Computed values

When KAsH2 (C2, #5) is calculated with r2SCAN meta-GGA, the Debye sound velocity is 1.98 km s⁻¹, the max. P-wave velocity V_P over all directions is 3.60 km s⁻¹, the minimum sound velocity over all directions is 1.39 km s⁻¹, the Z_ac (polycrystalline) is 7.1 MRayl and the minimum lattice thermal conductivity at room temperature (Cahill model) is 0.47 W/(m K).

When Zr3NiIr2Bi3 (Imm2, #44) is calculated with r2SCAN meta-GGA, the ρ is 11.38 g/cm3, the energy of cohesion is 5.38 eV atom⁻¹ and the DOS at E_F is 0.466 per eV per atom.

We ran r2SCAN+rVV10 on KBaGe6 (P-6m2) and found that its charge-current spin polarization P_j (majority spin positive) is 0.0 %, its Fermi velocity (RMS average) is 10.93 10⁵ m/s, its lowest plasma frequency ω_p along any direction is 1.96 eV, its electron mean free path–resistivity product λρ_0 is 18.6 10⁻¹⁶ Ω m², its resistivity–mean free path product along the most favorable axis is 7.5 10⁻¹⁶ Ω m² and its highest ρλ among the transport axes is 72.5 10⁻¹⁶ Ω m².

We ran r2SCAN+rVV10 on marcasite FeS2 (Pnnm, #58) and found that its volume is 13.4 Å^3/atom. As measured, it has a volume of 13.61 Å³/atom (diffraction).

When Cr2CoP3 (P63/mmc, #194) is calculated with r2SCAN meta-GGA, the net magnetic moment μ is 0.00 μ_B/atom.

When PdCuSn2 (P-3m1, #164) is calculated with DFT (PBEsol), the electrical resistivity of a square nanowire 8 nm wide at room temperature is 18.7 μΩ·cm.

When KCoTiO4 (C2, #5) is calculated with HSE06 hybrid DFT, the theoretical minimum direct band gap is 4.28 eV.

We ran r2SCAN meta-GGA on TaTc6Ga (P-6m2) and found that its E_f is 0.03 eV atom⁻¹.